| crystal | space group | system | theory | remark | result | observed |
|---|---|---|---|---|---|---|
| ZnMg | No. 194 | +2% biaxial strain parallel to (0001) | DFT-r2SCAN | - | DOS within ~0.4 eV of E_F 0.278 states/eV per atom | - |
| monoclinic Nb₆C₅ | - | - | DFT-PBEsol | - | DOS within ~0.4 eV of E_F 0.349 states/eV per atom | - |
| MoTi₄W₃Si₈ | No. 6 | +0.8% biaxial strain parallel to (010) | DFT-r2SCAN | - | DOS within ~0.4 eV of E_F 0.595 states/eV per atom; ΔE vs. the undeformed cell 1.638 meV atom⁻¹; average in-plane stress (tensile positive) 2.155 GPa | - |
| In₅Ni₆Pd | No. 44 | +2% biaxial strain parallel to (001) | PW91 | - | DOS within ~0.4 eV of E_F 0.630 states/eV per atom | - |
| C14 Laves phase Fe₂Ti | No. 194 | +2% biaxial strain parallel to (112̄0) | DFT-PBEsol | - | DOS within ~0.4 eV of E_F 1.309 states/eV per atom; spin polarization near the Fermi level -7.73 %; max. atomic spin moment m_s 1.021 Bohr magnetons; average in-plane stress (tensile positive) 6.559 GPa | Fe2Ti (P63/mmc): ordered moment = 1.4 μB (for Fe, the largest, on the 6h site, at 4 K) |
| Sn₂VTaS₆TeSe | No. 156 | - | rVV10 | - | DOS within ~0.4 eV of E_F 0.399 states/eV per atom; spin polarization near the Fermi level 38.85 %; max. atomic spin moment m_s 1.153 Bohr magnetons | - |
| Ti₂WNbO₈ | No. 71 | - | vdW-DF-cx | - | DOS within ~0.4 eV of E_F 0.513 states/eV per atom | - |
| In5GaSbBi5 | Pmm2 | +2% uniaxial strain along [010], other dimensions held | PBE+D3(BJ) | - | DOS within ~0.4 eV of E_F 0.378 states/eV per atom; ΔE vs. the undeformed cell 2.412 meV atom⁻¹; tension-positive uniaxial stress 1.400 GPa | - |
| SiGe₂Sb₄ | No. 11 | - | DFT-PBEsol | - | DOS within ~0.4 eV of E_F 0.352 states/eV per atom | - |
| Ti2Pt3S2Se8 | P-3m1 | on the lattice of Zr2Pt3S2Se8 | r2SCAN+rVV10 | doubtful | DOS within ~0.4 eV of E_F 0.282 states/eV per atom | - |
| Ta₂Nb₃V₂C₇ | No. 160 | uniaxial strain ε = -3% along [0001] | DFT (LDA) | - | DOS within ~0.4 eV of E_F 0.415 states/eV per atom | - |
| NbTa₂N₃ | No. 44 | Imm2 configuration, 42% heteroatomic pairs | DFT-r2SCAN | - | DOS within ~0.4 eV of E_F 0.058 states/eV per atom | - |